DFT results

- hexagonal-diamond germanium [P6₃/mmc], -3% isotropic strain within the (0001) plane: PET-OMat-S (machine-learned potential) atomic volume 22.7 Å^3/atom; vs expt.: unstrained Ge (Fd-3m): volume = 22.63 Å³/atom (298 K, diffraction)